DFT results

Formula  Symmetry  Case  Theory  Remark  Theoretical direct gap Eg,dir [eV]  experiment
tungsten sulfoselenide  -  two-dimensional structure  HSE06 hybrid DFT  -  2.128  -
Ge3Si5  R3m  on the lattice of Sn3Si5  HSE06 hybrid DFT  -  0.595  -
SnSi2Ge3  Imm2  +0.5% uniaxial strain along [001]  DFT (PBEsol)  -  0.527  -
NbSbO5  #9  -  WC  -  2.075  -
Ga2B2N3As  Pmm2  at 2 GPa  GLLB-SC  -  2.437  -
cadmium(II) sulfide  #186  -  HSE06 hybrid DFT  -  2.262  CdS (zincblende, F-43m): band gap = 2.37 eV
AlN  Fm-3m  -  GW (G₀W₀@PBE)  -  7.286  AlN (F-43m): smallest direct gap = 5.93 eV (film, spectroscopic ellipsometry)
zirconium titanate  #65  -  DFT (PBE)  -  2.252  ZrTiO4 (alloy, Pbcn): band gap = 3.65 eV (diffuse reflectance at room temperature)
Zn2HgCdS4  #8  (010)-plane biaxial strain: -2.4%  DFT (PBE)  -  0.866  -
MoWSe4  #187  -  rev-vdW-DF2  -  1.287  MoWSe4 (alloy, P63/mmc): smallest direct gap = 1.6 eV (80 K, reflectance)
lead sulphide  #63  -  GW (G₀W₀@PBE)  -  1.447  PbS (rocksalt, Fm-3m): smallest direct gap = 0.41 eV (300 K)
HgMgI4  #115  (001)-plane biaxial strain: +0.75%  DFT-LDA  -  1.542  -
Ca3NSb  Pm-3m  on the lattice of Ca3NBi  DFT-LDA  -  0.330  -
AlGaN2  #156  -  GLLB-SC  -  4.576  -
PZT 50/50  #25  -  DFT (PBEsol)  -  2.312  -
Zn3Cd3S5Se  #156  -  GLLB-SC  -  2.387  -
Na2PtO3  Fddd  -3% biaxial strain in the (001) plane, other dimensions held  HSE06@PBE  -  3.462  -
InBNP  #156  in the GaBNP lattice  PBE0  -  1.970  -
PbGe2SiO8  C2  -  HSE06@PBE  -  3.224  -
KLaInTaO6  P4mm  -  HSE06 hybrid DFT  -  3.777  -
germanium monosulfide  #160  (0001)-plane biaxial strain: -2%  GW (G₀W₀@LDA)  doubtful: the gap is so narrow that the bands may be crossed or inverted  0.407  unstrained GeS (Pnma): smallest direct gap = 1.7 eV (single crystal, 20 K, photoreflectance)
SrTiO3  Amm2  -  DFT (PBE)  -  2.575  SrTiO3 (cubic perovskite, Pm-3m): smallest direct gap = 3.77 eV (single crystal, 300 K, spectroscopic ellipsometry)
GeTiO4  #65  -  B3LYP  -  3.146  -
Li4Cl3Br  #12  -  DFT (PBE)  -  5.665  -